Calculated properties

Formula & Space group & Theory & Volume [Å³/atom] & measured \\
\hline
GaPH2Cl2 & No. 44 & r2SCAN+D4 & 19.8 & - \\
ScAgS2 & No. 113 & r2SCAN+rVV10 & 19.1 & - \\
Cu4Mg5Na2 & No. 139 & DFT (r2SCAN) & 19.0 & - \\
Tl2MgHfS4 & C2/c & r2SCAN+rVV10 & 22.8 & - \\
orthorhombic lead hafnate & No. 55 & DFT (r2SCAN) & 14.1 & volume = 13.97 Å³/atom (diffraction) \\
Zr2SiAs3 & P-4m2 & r2SCAN+rVV10 & 18.4 & - \\
pyrite-type magnesium ditelluride & No. 205 & r2SCAN+rVV10 & 29.1 & volume = 28.89 Å³/atom (diffraction) \\
WLuN3 & No. 33 & r2SCAN+rVV10 & 11.6 & - \\
CsCuSe & Cmcm & hybrid DFT (HSE06) & 36.1 & - \\
Mg2PdZn & Fm-3m & DFT (r2SCAN) & 16.3 & - \\
MoTi2 & No. 191 & DFT (r2SCAN) & 16.3 & - \\
CdHg2Li & No. 63 & DFT (r2SCAN) & 20.3 & - \\
Au2YCa & No. 225 & DFT (PBE) & 23.5 & - \\
NaPb & R-3m & r2SCAN+rVV10 & 27.6 & NaPb (I41/acd): volume = 31.04 Å³/atom (diffraction) \\
aluminum bromide & No. 44 & r2SCAN+rVV10 & 31.0 & AlBr3 (P21/c): volume = 34.16 Å³/atom (293 K, diffraction) \\
ScLi4H3O2 & No. 166 & r2SCAN+rVV10 & 9.4 & - \\
SrAl2O7B2 & No. 155 & DFT (r2SCAN) & 13.9 & volume = 13.84 Å³/atom (diffraction) \\
Sc4Pt3 & P4/mmm & DFT (PBEsol) & 19.2 & - \\
HfSeS & No. 160 & HSE06+D3 & 23.1 & - \\
Na3Al2As3 & Pmmn & DFT (r2SCAN) & 22.2 & - \\
ScAgSe2 & No. 160 & DFT (r2SCAN) & 23.8 & - \\
NiNaSb2 & No. 164 & DFT (PBEsol) & 23.2 & - \\
SnPb3Se3I2 & No. 160 & r2SCAN+rVV10 & 32.6 & - \\
yttrium monocarbide & No. 12 & r2SCAN+rVV10 & 19.5 & - \\
TiNaSb & No. 129 & DFT (PBE) & 24.9 & - \\
Zr2ZnGa5 & I4/mmm & DFT (r2SCAN) & 16.8 & - \\
SnInSr & No. 186 & DFT (PBE) & 33.1 & - \\
WSe2O7 & P1 & r2SCAN+rVV10 & 14.0 & - \\
BaLa2SiN4 & I-42d & DFT (r2SCAN) & 16.4 & - \\
TlNbCl6 & C2/c & r2SCAN+rVV10 & 25.7 & - \\
Mg(HCO2)2 & No. 14 & DFT (r2SCAN) & 10.1 & - \\
Ti3Nb2Si3C & P63/mcm & DFT (r2SCAN) & 14.3 & - \\